Calculated properties

Crystal, Space group, System, Functional, Result, observed
monoclinic CeTi₂O₆, #15, -, r²SCAN, atomic volume 11.8 Å^3/atom, volume 12.28 Å³/atom (diffraction)
TmAu2, I4/mmm, -, GGA-PBE, atomic volume 20.5 Å^3/atom, volume 19.69 Å³/atom (diffraction)
BaV2H6, Fd-3m, -, r²SCAN, largest altermagnetic band splitting 0.70 eV; average altermagnetic spin splitting 0.137 eV; stabilization energy of the best altermagnetic state over the best non-altermagnetic state 0.0 meV per magnetic atom, -
monoclinic bismuth ferrite, #15, -, r²SCAN, atomic volume 15.8 Å^3/atom, "BiFeO3 (R3c): volume 12.36 Å³/atom (296 K, diffraction)"
monoclinic arsenic trioxide, #7, -, r2SCAN+D4, E_form -1.25 eV per atom, "As2O3 (claudetite (monoclinic), P21/c): formation enthalpy -1.357 eV/atom"
tetragonal BaPbUO₆, #129, -, r²SCAN, net magnetization 0.00 μB/atom, -
Y2PtAuBi2, P-4m2, no spin, r²SCAN, D_calc 10.42 g/cm^3; atomisation energy per atom 4.57 eV per atom; density of states at the Fermi level 0.51 per eV per atom, -
Co2(AsO4)(OH), Pnnm, -, r2SCAN+U, E_form -1.39 eV per atom, -